DFT results

[DFT (PBEsol)] MgTa2O6 in P42/mnm, -3% biaxial strain in the (001) plane: electron effective mass m* = 1.30 m_e
[r2SCAN+rVV10] PtOF3 in C2/m, on the lattice of NiOF3: density of states N(E) averaged over approximately EF ± 0.2 eV = 1.165 states/eV per atom
[DFT-LDA] TiIn2AlO6 in R3, +2% biaxial strain in the (0001) plane, other dimensions held: density of states N(E) averaged over approximately EF ± 0.2 eV = 0.477 states/eV per atom, spin polarization P close to the Fermi level = 87.64 %, largest local magnetic moment (spin contribution) = 0.640 μB
[DFT (PBEsol)] Pd5Pt4 in I4/mmm, No. 139, external pressure of 6 GPa: V/N = 14.5 Å³ per atom
[r2SCAN meta-GGA] Y3Sc2SiTe5 in C2/m, -1.6% biaxial strain in the (010) plane: calculated energy gap = 0.00 eV
[DFT (PBEsol)] Ba4SSe3 in R-3m, No. 166: bulk modulus B = 42 GPa
[r2SCAN meta-GGA] Ti4VAl3 in I4/mmm: ρ = 4.261 g/cm3, mean nearest-neighbour (NN) spacing = 2.709 Å, unit-cell edge length a = 4.397 Å, lattice parameter c = 13.04 Å, average first-shell bond length around the Al site = 2.886 Å
[DFT (PBEsol)] Ga6Mo in Fm-3m, No. 225 (remark: doubtful): ρ = 7.295 g/cm3, mean nearest-neighbour (NN) spacing = 2.746 Å, unit-cell edge length a = 7.765 Å, avg. NN distance at the Ga site (10 neighbors) = 2.746 Å
[HSE06+D3] chlorotrifluoromethane in Cmc21, No. 36, external pressure of 1 GPa: unit-cell edge length a = 6.983 Å, b-axis lattice constant = 9.381 Å, lattice parameter c = 4.617 Å, ρ = 2.294 g/cm3, mean nearest-neighbour (NN) spacing = 1.412 Å, smallest first-neighbour distance of fluorine = 1.332 Å
[HSE03] ScHI2 in R3m, No. 160: calculated energy gap = 2.72 eV
[DFT-LDA] FeNb8 in I4/mmm, No. 139: density of states N(E) averaged over approximately EF ± 0.2 eV = 0.973 states/eV per atom
[rev-vdW-DF2] InGdCl6 in C2/c, No. 15: V/N = 28.5 Å³ per atom
[DFT (PBEsol)] LiLuO2 in I41/amd: V/N = 11.7 Å³ per atom
[r2SCAN meta-GGA] PtW2Ta in Fm-3m, No. 225: formation enthalpy = 0.22 eV/atom
[rev-vdW-DF2] strontium copper oxychloride in I4/mmm, No. 139: V/N = 17.6 Å³ per atom [measured: volume 17.63 Å³/atom (diffraction)]
[HISS] Zn2Ba in Imma, No. 74: density of states N(E) averaged over approximately EF ± 0.4 eV = 0.577 states/eV per atom
[PET-OMat-S (machine-learned potential)] TaFeGa5 in P4/mmm: c44 = 63.78 GPa, polycrystalline Poisson's ratio ν (Hill average) = 0.297, aggregate compressional wave velocity VP = 4.620 km s⁻¹, transverse elastic wave velocity in the polycrystal = 2.483 km s⁻¹, Debye characteristic temperature from elastic data = 329.3 K
[SevenNet-l3i5 (machine-learned potential)] Ti2LaBaO6 in P4/mmm, No. 123, external pressure of 20 GPa: V/N = 11.6 Å³ per atom
[LC-ωPBE] chalcopyrite copper aluminum disulfide, +1% equibiaxial strain in (001): calculated energy gap = 7.90 eV [measured: unstrained CuAlS2 (chalcopyrite, I-42d): band gap 3.49 eV (300 K, direct, electroreflectance)]
[DFT (PBEsol)] Bi2WO6 in Aea2, -2% biaxial strain in the (100) plane: V/N = 13.4 Å³ per atom [measured: unstrained Bi2WO6 (Pca21): volume 13.53 Å³/atom (296 K, diffraction)]
[DFT-LDA] GaCuMg4 in I422, No. 97: V/N = 18.1 Å³ per atom
[DFT (PBEsol)] SnPtZr6 in Pm-3, No. 200: polycrystalline Poisson's ratio ν (Hill average) = 0.310, aggregate compressional wave velocity VP = 4.782 km s⁻¹, transverse elastic wave velocity in the polycrystal = 2.510 km s⁻¹, Debye characteristic temperature from elastic data = 305.9 K
[r2SCAN+D3(BJ)] ZrSSe in Pmn21, No. 31: unit-cell edge length a = 3.734 Å, b-axis lattice constant = 6.453 Å, lattice parameter c = 12.23 Å, ρ = 4.560 g/cm3, mean nearest-neighbour (NN) spacing = 2.597 Å
[r2SCANh] ZrCaN2 in P4/nmm, No. 129: threshold energy for strong absorption (10 per micrometer) = 3.880 eV, optical reflectance for 589 nm light = 19.43 %, real part of the complex refractive index at 589 nm = 2.576, optical extinction coefficient at a wavelength of 589 nm = 0.000, real part of the complex refractive index at 193 nm = 2.303, optical extinction coefficient at a wavelength of 193 nm = 1.399
[DFT (PBEsol)] Na2TeF6 in P312, No. 149: median of the optical transition energies = 7.809 eV
[DFT (PBEsol)] Pt4Pd4Ga in I4/mmm, on the lattice of Pt4Ni4Ga: bulk modulus B = 449 GPa
[HSE06+D3] C12H10Cl2HgN2O4 in P-1, No. 2, external pressure of 2 GPa: calculated lowest direct bandgap = 3.203 eV
[GFN1-xTB (tight binding)] PbSi5Ge6 in C222, No. 21: lowest optical phonon frequency at Γ (imaginary shown as negative) = 43.08 cm⁻¹
[HISS] Y2AuPd3 in P4mm: calculated energy gap = 0.00 eV
[HSE06 hybrid DFT] Ca3PBrCl2 in P4/mmm, No. 123: unit-cell edge length a = 5.810 Å, lattice parameter c = 5.676 Å, ρ = 2.618 g/cm3, mean nearest-neighbour (NN) spacing = 2.848 Å
[DFT (PBEsol)] TaRbP2O8 in C2/m, No. 12, under uniaxial strain of +1.5% in the [001] direction, other dimensions fixed (remark: doubtful): mh* (harmonic average over directions) = 3.355 m_e
[DFT-LDA] Mo2NbSe4Te2 in P3m1, No. 156 (remark: doubtful: it includes the strain energy of another functional's geometry): formation enthalpy = -0.57 eV/atom